Computed values

In experiments on Mg2O4Si (forsterite, olivine, Pnma), the band gap is 8.8 eV (approximate). optB88-vdW predicts that spinel Mg₂O₄Si has a calculated E_gap of 4.78 eV.
DFT (PBE) predicts that half-Heusler NiSnTi (+0.75% biaxial strain in the (001) plane) has a calculated E_gap of 0.39 eV.
DFT (PBE) predicts that monoclinic Pb₄S₃Te (Cm) has a calculated E_gap of 0.99 eV.
In the lab, unstrained O2Ti (phase not stated) shows a band gap of 3.0 eV (bulk). GFN1-xTB (tight binding) predicts that cubic O₂Ti (Fd-3m) (-1.5% biaxial strain in the (110) plane) has a calculated E_gap of 3.17 eV.
Experiment gives K0.5Bi0.5TiO3 (alloy, P4mm) an optical gap of 3.01 eV (ceramic, direct, UV-visible). DFT-LDA gives KBiTi2O6 (Fm-3m) a calculated E_gap of 1.52 eV.
DFT-LDA predicts that GeSi3 (Cm) has a calculated E_gap of 0.44 eV.
In experiments on O5Ta2 (phase not stated), the band gap is 3.9 eV. HSE06@PBE predicts that monoclinic O₅Ta₂ (C2/m) (started as C2/m) has a calculated E_gap of 4.99 eV.
PBE0 predicts that trigonal Al₃P₂Sb (P3m1) has a calculated E_gap of 1.44 eV.
rev-vdW-DF2 gives a two-dimensional crystal of Ge₄SSeTe₂ (+3.2% biaxial strain in its plane) a calculated E_gap of 0.84 eV.
r²SCAN+D4 gives BiSbSTe2 (R3m) (-1% biaxial strain in the (0001) plane) a calculated E_gap of 1.11 eV.
hybrid DFT (HSE06) gives orthorhombic HfO₈Si₂Zr (Pmmm) a calculated E_gap of 3.61 eV.
When BaO3Zr (Pm-3m) is measured, the optical gap is 4.76 eV (assuming an indirect gap, at an unstated temperature, from a Tauc plot of transmission, on a single crystal). hybrid DFT (HSE06) gives cubic BaO₃Zr a calculated E_gap of 4.62 eV.
PBE0 gives rhombohedral MgS₂ (R-3m) (started as C2/m) a calculated E_gap of 2.75 eV.
DFT (r2SCAN) predicts that rhombohedral B₄Hf₅N (R-3m) has a calculated E_gap of 0.00 eV.
In the lab, AlP (F-43m) shows a band gap of 2.45 eV (300 K). HSE06@PBE predicts that wurtzite AlP (P6₃mc) has a calculated E_gap of 2.69 eV.
As measured, NaSb (P21/c) has a band gap of 0.82 eV. AM05 predicts that monoclinic NaSb (P2₁/c) has a calculated E_gap of 0.38 eV.
HSE06@PBE gives a two-dimensional crystal of BiGeSbTe₄ a calculated E_gap of 1.24 eV.
In the lab, unstrained HgI2 (tetragonal, P42/nmc) shows a band gap of 2.13 eV (298 K). PBEsol0 gives coccinite (HgI₂) (+1.2% biaxial strain in the (001) plane) a calculated E_gap of 2.52 eV.
hybrid DFT (HSE06) predicts that Sc4AlN5 (I4/mmm) has a calculated E_gap of 1.07 eV.
DFT (PBE) gives hexagonal MoS₄Zr (P-6m2) (on the lattice of MoReS4) a calculated E_gap of 0.00 eV.
hybrid DFT (HSE06) predicts that RbO4Cl (F-43m) (on the lattice of CsO4Cl) has a calculated E_gap of 6.70 eV.
PBE0 gives Ti2Pt2GeSi (R3m) a calculated E_gap of 2.37 eV.
DFT (PBE) predicts that tetragonal Cd₂HfO₆Zr (I4/m) has a calculated E_gap of 1.18 eV.
hybrid DFT (HSE06) gives orthorhombic Cl₄MnNi (Cmmm) (+1.5% shear strain between [001] and [010]) a calculated E_gap of 2.82 eV.